Computed values

crystal & space group & system & theory & remark & result & observed \\
\hline
beta-Bi$_2$Pd & - & +1.2% biaxial strain in the (001) plane & PBE+D3(BJ) & - & density of states within about 0.2 eV of the Fermi level 0.392 states/eV per atom; mean Fermi velocity 8.882 10⁵ m/s; energy relative to the unstrained cell 2.147 meV/atom; mean in-plane stress, positive in tension 1.280 GPa & - \\
cubic double perovskite Ba2FeMoO6 & - & - & GGA-PBE & - & density of states within about 0.2 eV of the Fermi level 0.219 states/eV per atom; spin polarisation near the Fermi level -100 %; largest spin moment on one atom 3.710 μB & ordered moment = 4.1 μB (for Fe, give or take 0.1, at 10 K, by neutron diffraction, on a powder) \\
PbSiGe2 & P3m1 & -3% biaxial strain in the (11-20) plane, other dimensions held & GGA-PBE & - & density of states within about 0.2 eV of the Fermi level 0.177 states/eV per atom; energy relative to the unstrained cell 19.13 meV/atom; mean in-plane stress, positive in tension -3.979 GPa & - \\
orthorhombic FeB$_4$ & - & -0.8% biaxial strain in the (100) plane & LDA & - & density of states within about 0.2 eV of the Fermi level 0.324 states/eV per atom; energy relative to the unstrained cell 1.831 meV/atom; mean in-plane stress, positive in tension -5.392 GPa & - \\
ordered W$_{0.5}$Mo$_{0.5}$N & Pmm2 & - & GGA-PBEsol & - & density of states within about 0.2 eV of the Fermi level 0.512 states/eV per atom; mean Fermi velocity 5.436 10⁵ m/s; shear modulus (Hill average) 164.1 GPa; Young's modulus (Hill average) 431.3 GPa; Poisson's ratio (Hill average) 0.315; longitudinal speed of sound in a polycrystal 6.896 km/s & - \\
CoAuSn$_8$ & C222 & -3% uniaxial strain along [100] & GGA-PBEsol & - & density of states within about 0.2 eV of the Fermi level 0.405 states/eV per atom; energy relative to the unstrained cell 7.044 meV/atom; uniaxial stress, positive in tension -3.263 GPa & - \\
Li$_2$MgSb & P6$_3$/mmc & - & GGA-PBE & - & density of states within about 0.2 eV of the Fermi level 0.462 states/eV per atom & - \\
ordered Ta$_{0.5}$Nb$_{0.5}$C & P3m1 & on the lattice of TaNbN2 & rSCAN & - & density of states within about 0.2 eV of the Fermi level 0.613 states/eV per atom; mean Fermi velocity 4.194 10⁵ m/s & - \\
CsCl-type LaAg & Pm-3m & - & r²SCAN & - & density of states within about 0.2 eV of the Fermi level 0.844 states/eV per atom; mean Fermi velocity 5.283 10⁵ m/s; shear modulus (Hill average) 19.39 GPa; Young's modulus (Hill average) 52.06 GPa; elastic constant C11 75.44 GPa; elastic constant C12 45.10 GPa & C11 = 60.3 GPa (270 K, elastic constant measurement), C12 = 43.2 GPa (270 K, elastic constant measurement) \\
TaMoSeTe$_3$ & - & sheet, +2% uniaxial strain in its plane, at right angles to a shortest lattice vector, other dimensions held & r²SCAN & - & density of states within about 0.2 eV of the Fermi level 0.622 states/eV per atom; energy relative to the unstrained cell 3.503 meV/atom; uniaxial stress, positive in tension 1.588 N/m & - \\
PbSi3C3Sn & R3m & - & vdW-DF-cx & - & density of states within about 0.2 eV of the Fermi level 0.229 states/eV per atom & - \\
CoPd & P-3m1 & - & LDA & - & density of states within about 0.2 eV of the Fermi level 1.206 states/eV per atom; spin polarisation near the Fermi level -48.62 %; largest spin moment on one atom 1.756 μB & CoPd (phase not stated): ordered moment = 1.97 μB (for Co, neutron diffraction) \\
AlB2-type LuB2 & P6/mmm & - & GGA-PBEsol & - & density of states within about 0.2 eV of the Fermi level 0.290 states/eV per atom; mean Fermi velocity 6.879 10⁵ m/s & - \\
HfWO$_4$ & I-4m2 & - & r²SCAN+rVV10 & - & density of states within about 0.2 eV of the Fermi level 0.398 states/eV per atom & - \\
AgInB$_4$C$_4$ & P2/m & - & GGA-PBE & - & density of states within about 0.2 eV of the Fermi level 0.128 states/eV per atom & - \\
AgIn$_2$ & I4/mmm & at 2 GPa & AM05 & - & density of states within about 0.2 eV of the Fermi level 0.412 states/eV per atom; mean Fermi velocity 11.71 10⁵ m/s & - \\
AlB$_3$N$_3$P & Pmm2 & - & PBE+D3(BJ) & - & density of states within about 0.2 eV of the Fermi level 0.216 states/eV per atom & - \\
Co$_3$Pd$_2$Ni$_3$ & Pm & - & GGA-PBEsol & - & density of states within about 0.2 eV of the Fermi level 1.276 states/eV per atom; spin polarisation near the Fermi level -76.13 %; largest spin moment on one atom 1.895 μB & - \\
AgGaSn & I4mm & +2% biaxial strain in the (001) plane & PBE+D3(BJ) & - & density of states within about 0.2 eV of the Fermi level 0.407 states/eV per atom & - \\
AuO$_2$ & I4$_1$/amd & - & GGA-PBE & - & density of states within about 0.2 eV of the Fermi level 0.373 states/eV per atom & - \\
HfCo$_2$ & Fd-3m & at 3 GPa & r²SCAN & - & density of states within about 0.2 eV of the Fermi level 1.290 states/eV per atom & - \\
Ta$_2$Rh & I4/mcm & on the lattice of Zr2Rh & r²SCAN & - & density of states within about 0.2 eV of the Fermi level 0.993 states/eV per atom & - \\
AgCuAuSn & F-43m & - & WC & doubtful & density of states within about 0.2 eV of the Fermi level 0.220 states/eV per atom & - \\
TaPbS$_3$Te & P3m1 & at 0.5 GPa & r²SCAN+D3(BJ) & - & density of states within about 0.2 eV of the Fermi level 0.496 states/eV per atom & - \\
YHf2Nb & Pmm2 & on the lattice of ScHf2Nb & GGA-PBE & - & density of states within about 0.2 eV of the Fermi level 0.978 states/eV per atom; mean Fermi velocity 2.790 10⁵ m/s & - \\
MnCoGa$_2$ & Fm-3m & - & GGA-PBE & - & density of states within about 0.2 eV of the Fermi level 0.926 states/eV per atom; mean Fermi velocity 2.792 10⁵ m/s; spin polarisation near the Fermi level -40.50 %; largest spin moment on one atom 2.983 μB & - \\
Ti$_2$CSi & Pmmn & - & LAK & - & density of states within about 0.2 eV of the Fermi level 0.331 states/eV per atom & - \\
face-centered cubic Pt & - & - & WC & - & density of states within about 0.2 eV of the Fermi level 1.881 states/eV per atom; mean Fermi velocity 4.087 10⁵ m/s & - \\
Al$_4$Mn & R-3m & at 4.5 GPa & GGA-PBE & - & density of states within about 0.2 eV of the Fermi level 0.576 states/eV per atom; spin polarisation near the Fermi level -8.92 %; largest spin moment on one atom 1.823 μB & - \\
Nb$_2$WMo$_2$ & R-3m & - & GGA-PBEsol & - & density of states within about 0.2 eV of the Fermi level 0.527 states/eV per atom & - \\
Hf$_2$Zr$_3$CN$_4$ & R-3m & +1% biaxial strain in the (0001) plane & TPSS & - & density of states within about 0.2 eV of the Fermi level 0.320 states/eV per atom & - \\
VN & P6$_3$/mmc & - & rSCAN & - & density of states within about 0.2 eV of the Fermi level 0.495 states/eV per atom; mean Fermi velocity 2.662 10⁵ m/s & - \\